Calculated properties

According to DFT (r2SCAN), EuTa2S6 in P-31m, No. 162 has a volume of 24.1 Å³/atom.

According to PBEsol+DMFT at 600 K with a fixed double counting, paramagnetic, Co3Ni20B6 in Fm-3m (double counting: fixed, bands: pbesol, kelvin: 600) has a paramagnet's gap by DMFT of 0.0 eV, a paramagnet's largest lasting local moment along one axis by DMFT of 1.64 μB and a largest instantaneous local moment along one axis by DMFT of 1.90 μB.

According to DFT (r2SCAN), Na3Os2Sb5 in Pc, No. 7 (treated as non-magnetic) has a calculated band gap of 0.33 eV.

At the r2SCAN+U level, Li2CoCrO4 in R-3m, No. 166 shows a gain of a spin spiral over the lowest collinear order of 1.7 meV per magnetic atom, a twist of the spin spiral of 421 ° per nm, a period of the spin spiral of 9 Å and an angle from collinear of the spiral's nearest spins that turn of 60 °.

According to r2SCAN+DMFT at 600 K with a fixed double counting, FeRhIn6 in Pmn2_1, No. 31 (double counting: fixed, bands: r2scan, kelvin: 600) has a magnetic ions' share of the states at the poorer edge of the gap by DMFT, taken as 0 if there is no gap or a wide band sets it of 0.00 %.

At the DFT (r2SCAN) level, FeS in C2/c, No. 15 shows an energy of formation of -0.47 eV/atom. As measured, FeS (troilite, P-62c) has a formation enthalpy of -100 kJ/mol (298.15 K).

According to DFT (r2SCAN), AgAl3As2Se2 in P-4m2, No. 115 has a density of 4.33 g/cm³, an energy above competing phases of 18 meV/atom and a cohesive energy of 3.72 eV/atom.

At the r2SCAN+U level, MgFe2Al2GeV2O12 in R3, No. 146 shows a largest atomic moment of 3.90 μB and a magnetisation of 0.36 T.

At the r2SCAN+U level, CuFeO2 in I2_13, No. 199 shows a largest atomic moment of 3.76 μB, a magnetisation of 0.00 T and a lead of parallel spins over the best other order of -174 meV per magnetic atom. Measurements on CuFeO2 (delafosite, R-3m) find an ordered moment of 4.4 μB (for Fe). Measurements on CuFeO2 (delafossite, rhombohedral, R-3m) find a saturation moment per atom of 1.25 μB (powder, in a saturating field, 8 K, pulsed-field magnetization).

According to HSE06 fit to orders, Zn9Be2Mn2As2Te10 in P-4m2 (transition: Curie) has a mean-field Curie temperature by the fit to orders in HSE06 of 1042 K, a Curie-Weiss temperature by the fit to orders in HSE06 of -1987 K and a magnon bandwidth by the fit to orders in HSE06 of 116 meV.

According to r2SCAN+rVV10, Nb3S4 in C2/m, No. 12 has a volume of 17.8 Å³/atom.

At the DFT (r2SCAN) level, the (001) facet of CrRu4Ga3 in I4/mmm, No. 139 shows a work function of 4.49 eV.

According to DFT (r2SCAN), the (11-20) facet of Nb2Mn3Al in P6_3/mmc, No. 194 has a surface energy of 2.27 J/m2.

At the DFT (r2SCAN) level, the (110) facet of CuNi3O6 in Cmmm, No. 65 shows a surface energy of 1.18 J/m2.

At the r2SCAN+rVV10 level, B2SeS2 in I-42d shows a density of 2.85 g/cm³, an energy above competing phases of -5 meV/atom and a cohesive energy of 4.69 eV/atom.

According to DFT (r2SCAN), IrGa in C2/m, No. 12 (treated as non-magnetic) has an energy of formation of -0.44 eV/atom. Measurements on IrGa (Pm-3m) find a formation enthalpy of -86.6 kJ/mol (298 K, direct synthesis calorimetry).

At the DFT (r2SCAN) level, VCuSi in P-62m shows an energy of formation of -0.31 eV/atom.

At the hybrid DFT (HSE06) level, SrLa2Al2VO9 in I4/mmm (remark: the magnetic order is undecided) shows a net moment of 0.07 μB/atom.

According to DFT (r2SCAN), Mg3Fe12Ni8B6 in Fm-3m, No. 225 has an energy of formation of -0.16 eV/atom.

At the DFT (r2SCAN) level, KFeO2 in Pbca, No. 61 shows a largest atomic moment of 3.50 μB, a magnetisation of 0.00 T and a lead of parallel spins over the best other order of -449 meV per magnetic atom. Experimentally, KFeO2 (Pbca) has an ordered moment of 3.91 μB (for Fe).

According to r2SCAN+rVV10, GaAl2MoTe6 in P1, No. 1 has a density of 5.37 g/cm³, an energy above competing phases of 50 meV/atom, a cohesive energy of 3.54 eV/atom and a states at Fermi level of 0.03 per eV per atom.

At the r2SCAN+U+rVV10 level, CuBO3 in Pmma, No. 51 shows a volume of 8.9 Å³/atom.

According to PBEsol+DMFT at 600 K with a fixed double counting, paramagnetic, Ca2Mg7Tc(CN2)10 in P-3m1, No. 164 (double counting: fixed, bands: pbesol, kelvin: 600) has a paramagnet's gap by DMFT of 0.0 eV, a mass enhancement by DMFT of 2.00, an electronic heat capacity coefficient γ by DMFT, per formula unit of 25.6 mJ/(mol K²), a paramagnet's largest lasting local moment along one axis by DMFT of 0.66 μB and a largest instantaneous local moment along one axis by DMFT of 1.46 μB.

At the G0W0@r2SCAN level, Tm2S3 in C2/m (remark: 4f levels left out) shows a least direct gap by G0W0 from r2SCAN of 3.58 eV and an excess of the least direct gap over the band gap by G0W0 from r2SCAN of 0.32 eV.

At the r2SCAN+rVV10 level, Zn4SnO5 in Pca2_1, No. 29 shows a volume of 13.3 Å³/atom.

According to r2SCAN+U+rVV10, SnO in P2_1/c, No. 14 has a calculated least direct gap of 1.38 eV. When SnO (P4/nmm) is measured, the smallest direct gap is 2.27 eV.

According to DFT (r2SCAN), ZrMoN2 in P6_3/mmc, No. 194 has a calculated band gap of 0.00 eV.

According to r2SCAN+U, Fe2TiO5 in Pm, No. 6 has a volume of 14.7 Å³/atom. Experiment gives Fe2TiO5 (C2/c) a volume of 10.43 Å³/atom (diffraction).

According to GW (G0W0@HSE06), CsK4BaMg8Ga8(NO)F48·2H2O in P1 has a calculated band gap of 7.34 eV.

At the hybrid DFT (HSE06) level, Al4TaV3B2O16 in P2/m (remark: the magnetic order is undecided) shows a largest atomic moment of 1.56 μB, a magnetisation of 0.00 T and a lead of parallel spins over the best other order of -1 meV per magnetic atom.

According to r2SCAN+rVV10, Zn2Nb2Se5 in P1, No. 1 has a volume of 22.1 Å³/atom.

At the DFT (r2SCAN) level, K5SiN3 in P-1, No. 2 (remark: the magnetic order is undecided) shows a largest atomic moment of 0.21 μB, a magnetisation of 0.00 T, a size of the spin polarisation at Fermi level of 0.00 % and a lead of parallel spins over the best other order of -1 meV per magnetic atom.